- AgCuIn4 [I422], (100) surface, 6.8 Å film: DFT (PBEsol) surface energy 0.66 J/m2
- rocksalt MnO, (001)-oriented surface, film 13.0 angstroms in thickness: DFT (PBEsol) (remark: not the ground state) density of states within about 0.2 eV of the Fermi level 0.494 states/eV per atom, spin polarisation near the Fermi level 32.72 %, largest spin moment on one atom 4.269 μB
- SnO, In replacing Sn in a sheet, In doping level: 12.5%: DFT (PBE) (remark: doubtful: the average over energy may be far from the value at the Fermi level itself, and can even change the other way) density of states within about 0.4 eV of the Fermi level 0.184 states/eV per atom
- trigonal SnGeSi [P3m1]: DFT (PBEsol) density of states within about 0.4 eV of the Fermi level 0.073 states/eV per atom
- Li2IrGa [F-43m], Hg substituting for Ga, 1 in 8: PET-OMAD-S (machine-learned potential) substitution energy 1.28 eV
- tetragonal Pb3ZrTi2O9 [P4mm], neutral O vacancy (site 6 of 6), cell size N_atoms = 30: DFT (PBE) calculated widest gap near the Fermi level 1.562 eV, calculated gap between filled and empty levels 0.000 eV
- tetragonal Pt8In2As [P4/mmm], Ag replacing Pt (site 3 of 3), Ag doping level: 6.25%: DFT (r2SCAN) lattice constant a 4.030 Å, lattice constant c 11.15 Å, mean distance from the doped site to its 12 nearest neighbours 2.860 Å, change in volume per atom 0.481 %
- WMoS2O2 [Cmmm]: DFT (PBEsol) formation energy -1.14 eV/atom
- B2 NiAl, neutral H interstitial, cell size N_atoms = 32: DFT-LDA density of states within about 0.4 eV of the Fermi level 0.388 states/eV per atom
- hexagonal Zr6CuBi2 [P-62m], Hf replacing Zr (11-fold site), Hf doping level: 16.7%: DFT (PBE) lattice constant a 7.842 Å, lattice constant c 3.793 Å, mean distance from the doped site to its 11 nearest neighbours 3.217 Å, change in volume per atom -0.304 %
- ε-GaTe [P-6m2], sheet, 1 layer: HSE06@PBE ionization energy 5.66 eV; vs measured: GaTe (C2/m): ionisation energy 4.95 eV
- YBi3O4Cl4, 2D form: DFT (PBEsol) mean distance to the nearest neighbour 2.516 Å, height between the outermost atoms 5.273 Å, lattice constant a 5.397 Å, mean distance from Bi to its 4 nearest neighbours 2.290 Å, mean distance from Y to its 4 nearest neighbours 2.237 Å
- Ga2SeS [R3m], sheet, 2 layers: DFT-LDA cleavage energy 0.16 J/m2
- orthorhombic MnCrAl2O4Cl4 [Fmm2]: DFT-LDA (remark: doubtful: the gap is so narrow that the bands may be crossed or inverted) calculated band gap 0.13 eV
- monoclinic NbWS3Se [Cm], 2D form, 2-layer stack: PBE+D3(BJ) mean distance to the nearest neighbour 2.439 Å, height between the outermost atoms 9.298 Å, mean spacing of the layers 6.006 Å
- trigonal Mg3CdZn2O6 [P3m1], neutral Zn vacancy (site 2 of 2), pure-element reservoirs, 36-atom supercell: DFT (PBEsol) (remark: doubtful: it includes the strain energy of another functional's geometry) formation energy 5.27 eV
- rock-salt HfN [Fm-3m], (001) surface, 4.5 Å film: DFT (PBEsol) work function 2.90 eV; vs measured: HfN (Fm-3m): work function 3.7 eV
- Ta2NbC3 [Immm], (001) surface, 18.9 Å film: DFT (PBEsol) work function 4.26 eV
- cubic double perovskite Ba2YTaO6: DFT (PBEsol) calculated smallest direct gap 3.433 eV; vs measured: band gap 4.6 eV (powder, diffuse reflectance)
- CdNiO2 [R-3m], neutral Ni vacancy, 32-atom cell: DFT (PBEsol) (remark: doubtful: the moment doesn't fit the electron count, so bands are partly filled on this k-mesh) net spin moment of the cell 2.653 μB, largest spin moment on one atom 1.425 μB
- tetragonal Cs2NiO2 [I4/mmm], (110)-oriented surface, film 12.3 angstroms in thickness: PBE+U ionization energy 3.57 eV
- tetragonal Cu2TlInSe4 [I-4], Zn replacing Cu (site 2 of 2), 1/8 substitution: DFT (PBE) substitution energy -0.60 eV
- Ba2CaOsO6 [Fm-3m]: PET-OMat-S (machine-learned potential) volume 15.1 Å³/atom; vs measured: volume 14.60 Å³/atom (diffraction)
- GaSb: r²SCAN+rVV10 calculated widest gap near the Fermi level 0.391 eV, calculated gap between filled and empty levels 0.391 eV; vs measured: band gap 0.73 eV (298 K)
- cubic GaN: DFT-LDA calculated widest gap near the Fermi level 1.724 eV, calculated gap between filled and empty levels 1.724 eV; vs measured: band gap 3.3 eV (cubic)
- monoclinic GeSi2N4 [P21/m], (010)-oriented surface, film 7.4 angstroms in thickness: DFT-LDA (remark: doubtful: it includes the strain energy of another functional's geometry) surface energy 2.83 J/m2
- rhombohedral Al2PAs [R3m], (11-20)-oriented surface, film 7.9 angstroms in thickness: PBE+D3(BJ) calculated band gap 1.32 eV
- Cs2Mg2Br3I3 [Pm], Te substituting for I (site 1 of 3), 16.7% Te: PBE+D3(BJ) (remark: doubtful) net spin moment of the cell 0.333 μB, largest spin moment on one atom 0.118 μB
- tetragonal YPtZn [I4mm], (110)-oriented surface, film 9.9 angstroms in thickness: DFT (PBEsol) work function 3.59 eV
- rhombohedral CoNiSi4 [R-3m], neutral Ni antisite on the Si site (4-fold site), cell size N_atoms = 24: DFT (PBE) density of states within about 0.4 eV of the Fermi level 0.376 states/eV per atom
- cubic MgZnIn4O8 [F-43m]: AM05 shear modulus (Hill average) 56.82 GPa, Young's modulus (Hill average) 149.8 GPa, highest zone-centre vibration of the computed cell 573.8 cm⁻¹, energy of mixing from MgIn2O4 and ZnIn2O4 in the Fd-3m structure -1.400 meV/atom, Poisson's ratio (Hill average) 0.318, longitudinal speed of sound in a polycrystal 5.887 km/s
- trigonal In2GaAl3N6 [P31m], (10-10)-oriented surface, film 4.9 angstroms in thickness: DFT (PBE) electron affinity 4.21 eV